Computed values

tetragonal K2NaOBr [P4/mmm, tetragonal] by GGA-PBEsol -> cell parameter a 5.272 angstrom, unit-cell parameter c 4.455 angstrom, calculated density 2.643 g/cm^3, average nearest-neighbor distance 2.636 angstrom
monoclinic AlPSe3 [C2/m, monoclinic] by r2SCAN+D3(BJ) -> cell parameter a 17.03 angstrom, b-axis length 3.457 angstrom, unit-cell parameter c 10.04 angstrom, calculated density 3.822 g/cm^3, average nearest-neighbor distance 2.360 angstrom, conventional unit-cell parameter β 119.9 °
cubic MgTiIrAl [F-43m, cubic] by r²SCAN -> cell parameter a 6.214 angstrom, calculated density 8.066 g/cm^3, average nearest-neighbor distance 2.691 angstrom
Y2Co2Ga [Immm] by r²SCAN -> cell parameter a 4.065 angstrom, b-axis length 5.363 angstrom, unit-cell parameter c 8.312 angstrom, calculated density 6.697 g/cm^3, average nearest-neighbor distance 2.567 angstrom, average distance d_avg from Ga to the 4 nearest atoms 2.560 angstrom [measured: a = 4.105, b = 5.382, c = 8.457 Å (single-crystal and powder diffraction, on the paper's own axes)]
chalcopyrite MgSiAs2 by r²SCAN -> cell parameter a 5.911 angstrom, unit-cell parameter c 10.70 angstrom, calculated density 3.593 g/cm^3, average nearest-neighbor distance 2.424 angstrom, shortest As–X distance (X in the first shell) 2.360 angstrom, longest As bond length in the first coordination shell 2.614 angstrom [measured: a = 5.908, c = 10.6 Å]
tetragonal Sc2Au3Ag [P4mm, tetragonal] by GGA-PBEsol -> cell parameter a 3.509 angstrom, unit-cell parameter c 8.707 angstrom, calculated density 12.21 g/cm^3, average nearest-neighbor distance 2.841 angstrom
trigonal ordered Sn0.5Ge0.5 [P-3m1, trigonal], -0.8% isotropic strain within the (0001) plane by r²SCAN -> cell parameter a 4.277 angstrom, unit-cell parameter c 7.236 angstrom, calculated density 5.542 g/cm^3, average nearest-neighbor distance 2.616 angstrom, shortest Sn–X distance (X in the first shell) 2.656 angstrom, longest Sn bond length in the first coordination shell 2.742 angstrom
wurtzite MgTe by GGA-PBEsol -> cell parameter a 4.562 angstrom, unit-cell parameter c 7.414 angstrom, calculated density 3.774 g/cm^3, average nearest-neighbor distance 2.788 angstrom, average distance d_avg from Mg to the 4 nearest atoms 2.789 angstrom [measured: a = 4.52, c = 7.33 Å (diffraction), density = 3.85 g/cm³ (wurtzite)]
tetragonal Ag2InBSe4 [I-4, tetragonal] by r²SCAN -> cell parameter a 5.928 angstrom, unit-cell parameter c 10.69 angstrom, calculated density 5.809 g/cm^3, average nearest-neighbor distance 2.293 angstrom
tetragonal Ca3MgAg2 [P4/mmm, tetragonal] by r²SCAN -> cell parameter a 3.692 angstrom, unit-cell parameter c 11.92 angstrom, calculated density 3.682 g/cm^3, average nearest-neighbor distance 3.231 angstrom, average distance d_avg from Ag to the 8 nearest atoms 3.196 angstrom
monoclinic NaLiSrBr4 [Cm, monoclinic] by HSE -> cell parameter a 15.30 angstrom, b-axis length 4.549 angstrom, unit-cell parameter c 6.946 angstrom, calculated density 3.187 g/cm^3, average nearest-neighbor distance 2.712 angstrom, conventional unit-cell parameter β 109.6 °
Y2GaN3 [Immm] by r²SCAN -> cell parameter a 3.306 angstrom, b-axis length 4.852 angstrom, unit-cell parameter c 9.795 angstrom, calculated density 6.120 g/cm^3, average nearest-neighbor distance 2.273 angstrom, average distance d_avg from Ga to the 6 nearest atoms 2.298 angstrom
trigonal Cd3Zn3S2Te4 [P3m1, trigonal] by HSE -> cell parameter a 4.322 angstrom, unit-cell parameter c 21.41 angstrom, calculated density 5.314 g/cm^3, average nearest-neighbor distance 2.590 angstrom, shortest Cd–X distance (X in the first shell) 2.532 angstrom, longest Cd bond length in the first coordination shell 2.839 angstrom
tetragonal Rh3Pt [I4/mmm, tetragonal] by r²SCAN -> cell parameter a 3.833 angstrom, unit-cell parameter c 7.678 angstrom, calculated density 14.83 g/cm^3, average nearest-neighbor distance 2.710 angstrom, closest interatomic contact involving rhodium 2.710 angstrom
rhombohedral Ti4Ru [R-3m, rhombohedral] by r²SCAN -> cell parameter a 4.461 angstrom, unit-cell parameter c 13.86 angstrom, calculated density 6.100 g/cm^3, average nearest-neighbor distance 2.599 angstrom, average distance d_avg from Ti to the 4 nearest atoms 2.670 angstrom
Cs2S [Fm-3m] by r²SCAN -> cell parameter a 8.168 angstrom, calculated density 3.631 g/cm^3, average nearest-neighbor distance 3.537 angstrom [measured: Cs2S (Pnma): density = 4.15 g/cm³ (pycnometric)]
monoclinic Hf2TiSe6 [C2/m, monoclinic] by r2SCAN+D3(BJ) -> cell parameter a 16.45 angstrom, b-axis length 3.692 angstrom, unit-cell parameter c 7.638 angstrom, calculated density 6.540 g/cm^3, average nearest-neighbor distance 2.607 angstrom, conventional unit-cell parameter β 105.8 °
4H-ZnS, pressurized to 5 GPa by HSE (remark: doubtful: the cell may not be fully relaxed) -> cell parameter a 3.755 angstrom, unit-cell parameter c 12.29 angstrom, calculated density 4.311 g/cm^3, average nearest-neighbor distance 2.301 angstrom, shortest Zn–X distance (X in the first shell) 2.300 angstrom, longest Zn bond length in the first coordination shell 2.304 angstrom [measured: ZnS (4H, P63mc) at ambient pressure: a = 3.82, c = 12.48 Å; ZnS (phase not stated) at ambient pressure: density = 4100 kg/m³ (Ag-activated scintillator)]
tetragonal AlB4N5 [I-4m2, tetragonal], under uniaxial strain of +2% in the [110] direction by r²SCAN -> cell parameter a 2.666 angstrom, unit-cell parameter c 19.09 angstrom, calculated density 3.433 g/cm^3, average nearest-neighbor distance 1.620 angstrom, shortest N–X distance (X in the first shell) 1.597 angstrom, longest N bond length in the first coordination shell 1.605 angstrom
LaMo2Si2C [P4/mmm] by r²SCAN -> cell parameter a 4.236 angstrom, unit-cell parameter c 5.480 angstrom, calculated density 6.739 g/cm^3, average nearest-neighbor distance 2.338 angstrom
monoclinic Cu2HfS3 [C2/m, monoclinic] by HSE -> cell parameter a 18.34 angstrom, b-axis length 3.747 angstrom, unit-cell parameter c 6.741 angstrom, calculated density 5.789 g/cm^3, average nearest-neighbor distance 2.292 angstrom, conventional unit-cell parameter β 95.67 °
orthorhombic SiS2 [Ibam], -1.5% uniaxial strain along [010] by r2SCAN+D3(BJ) -> cell parameter a 5.550 angstrom, b-axis length 9.436 angstrom, unit-cell parameter c 5.516 angstrom, calculated density 2.120 g/cm^3, average nearest-neighbor distance 2.129 angstrom, shortest S–X distance (X in the first shell) 2.129 angstrom [measured: SiS2 (Ibam): a = 5.564 Å (structure determination, on the paper's own axes); unstrained SiS2 (orthorhombic, Ibam): density = 2.04 g/cm³]
hexagonal ordered W0.25Mo0.75Se2 [P-6m2, hexagonal] by r2SCAN+D3(BJ) -> cell parameter a 3.300 angstrom, unit-cell parameter c 26.06 angstrom, calculated density 7.455 g/cm^3, average nearest-neighbor distance 2.526 angstrom, shortest Mo–X distance (X in the first shell) 2.524 angstrom, longest Mo bond length in the first coordination shell 2.525 angstrom
orthorhombic ordered In0.25Ga0.75As [Pmm2, orthorhombic] by r²SCAN -> cell parameter a 4.077 angstrom, b-axis length 8.174 angstrom, unit-cell parameter c 5.785 angstrom, calculated density 5.372 g/cm^3, average nearest-neighbor distance 2.476 angstrom, average distance d_avg from As to the 4 nearest atoms 2.503 angstrom